With DFT-PBEsol, we obtain for the Ir-Rh-Ni-Al compound IrRhNiAl3 (P4mm, tetragonal) an intrinsic resistivity at 300 K of 11.8 μΩ-cm.
Calculations on Ti3AlB (Pm-3m) with DFT-PBEsol yield an intrinsic resistivity at 300 K of 49.0 μΩ-cm.
Calculations on hcp Y (P63/mmc) (+0.5% biaxial strain in the (0001) plane) with DFT-r2SCAN yield an intrinsic resistivity at 300 K of 58.5 μΩ-cm. Experimentally, unstrained Y (hcp, P63/mmc) has a resistivity of 57 μΩ cm (293 K).
Calculations on AlB2-type TaB2 (P6/mmm) (at 8 GPa) with DFT-r2SCAN yield an intrinsic resistivity at 300 K of 9.5 μΩ-cm. Experimentally, TaB2 (P6/mmm) at ambient pressure has a resistivity of 14 μΩ cm (298 K, probably sintered sample).
Calculations on sudburyite (palladium monoantimonide) with DFT-r2SCAN yield an intrinsic resistivity at 300 K of 14.6 μΩ-cm.
Calculations on the Zr-Al compound Zr3Al (Pm-3m, cubic) (8 GPa) with DFT-PBEsol (remark: doubtful) yield an intrinsic resistivity at 300 K of 26.9 μΩ-cm. When Zr3Al (Pm-3m) at ambient pressure is measured, the resistivity is 93 μΩ cm (293 K).
With DFT-r2SCAN, we obtain for B2 ScAg (uniaxially strained by +3% along [001], zero transverse strain) an intrinsic resistivity at 300 K of 20.8 μΩ-cm.
With DFT-PBEsol, we obtain for LuAuGe (lutetium gold germanide) (P63mc, hexagonal) (remark: doubtful) an intrinsic resistivity at 300 K of 69.3 μΩ-cm. In the lab, it shows a resistivity of 90 μΩ cm (polycrystal, 300 K).
With DFT-PBEsol, we obtain for bcc molybdenum (remark: doubtful) an intrinsic resistivity at 300 K of 5.3 μΩ-cm. In the lab, it shows a resistivity of 5.2 μΩ cm (bcc, 273 K).
Calculations on rock-salt TiN (Fm-3m) (+2.4% uniaxial strain along [111], other dimensions held) with DFT-PBEsol yield an intrinsic resistivity at 300 K of 16.2 μΩ-cm. Experimentally, unstrained TiN (rock-salt, Fm-3m) has a resistivity of 25 μΩ cm.
Calculations on Ta3TiC4 (tantalum titanium carbide) (Pm-3m, cubic) with DFT-PBEsol yield an intrinsic resistivity at 300 K of 15.0 μΩ-cm.
With DFT-r2SCAN, we obtain for the Ru-Al compound Ru2Al3 (I4/mmm, tetragonal) an intrinsic resistivity at 300 K of 8.4 μΩ-cm.
Calculations on MoP (P-6m2) (+1.5% uniaxial strain along [1-100]) with DFT-PBEsol yield an intrinsic resistivity at 300 K of 10.5 μΩ-cm.
With DFT-PBEsol, we obtain for B2 IrAl (4 GPa) an intrinsic resistivity at 300 K of 3.2 μΩ-cm.
With DFT-PBEsol, we obtain for NiAs-type zirconium monotelluride (P63/mmc, hexagonal) an intrinsic resistivity at 300 K of 29.9 μΩ-cm.
With DFT-r2SCAN, we obtain for Al (Fm-3m) an intrinsic resistivity at 300 K of 2.1 μΩ-cm. In experiments on it, the resistivity is 2.65 μΩ cm (fcc, 300 K).